Computed values

HfZrNbN3 in Imm2; DFT (PBEsol); DOS within ~0.2 eV of EF 0.318 states/eV per atom
CuSnPF in P4/mmm; DFT (r2SCAN); DOS within ~0.2 eV of EF 0.130 states/eV per atom; Hill-averaged shear modulus GH 39.37 GPa; VRH Young's modulus 101.0 GPa; elastic stiffness constant C11 107.0 GPa; elastic stiffness constant C12 38.66 GPa; elastic stiffness constant C13 40.33 GPa
ReMoS4 in P-6m2; DFT (PBE); DOS within ~0.2 eV of EF 0.580 states/eV per atom
NiCoFe2 in I-4m2, +2.4% axial strain along [110] at fixed cross-section; DFT (PBEsol); DOS within ~0.2 eV of EF 0.869 states/eV per atom; mean Fermi speed 2.873 10⁵ m/s; spin polarization P close to the Fermi level -53.30 %; maximum local spin moment 2.579 μ_B; E(ε) − E(0) 6.339 meV atom⁻¹; uniaxial stress (+ tensile, − compressive) 8.098 GPa
MnAs in P63/mmc, fixed MnSb cell; DFT (PBE); DOS within ~0.2 eV of EF 0.505 states/eV per atom; mean Fermi speed 4.712 10⁵ m/s; spin polarization P close to the Fermi level 11.57 %; maximum local spin moment 3.526 μ_B; vs experimental value: unstrained MnAs (P63/mmc): ordered moment 3.3 μB (for Mn, 4 K, neutron diffraction)
Pt2CoNi in Cmmm, +1% isotropic strain within the (010) plane; DFT (PBEsol); DOS within ~0.2 eV of EF 1.273 states/eV per atom; mean Fermi speed 2.956 10⁵ m/s; spin polarization P close to the Fermi level -59.40 %; maximum local spin moment 1.885 μ_B; E(ε) − E(0) 2.622 meV atom⁻¹; ⟨σ∥⟩ (tension positive) 3.242 GPa
Pd2SbHg in Fm-3m; DFT (PBE); DOS within ~0.2 eV of EF 0.349 states/eV per atom
NiCoGeSi in P21, +3% isotropic strain within the (010) plane; PW91; DOS within ~0.2 eV of EF 0.480 states/eV per atom
WPtS4 in P2/m, at 1 GPa; rVV10; DOS within ~0.2 eV of EF 0.484 states/eV per atom
ordered Zr0.5Ti0.5S1.5Se0.5 in P3m1; DFT-LDA; DOS within ~0.2 eV of EF 0.203 states/eV per atom
CoFeB in Fmmm; DFT (r2SCAN); DOS within ~0.2 eV of EF 0.518 states/eV per atom; spin polarization P close to the Fermi level -58.06 %; maximum local spin moment 2.443 μ_B
RuPBr in P-6m2, at a pressure of 0.5 GPa; DFT (r2SCAN); DOS within ~0.2 eV of EF 0.379 states/eV per atom; spin polarization P close to the Fermi level -14.08 %; maximum local spin moment 2.957 μ_B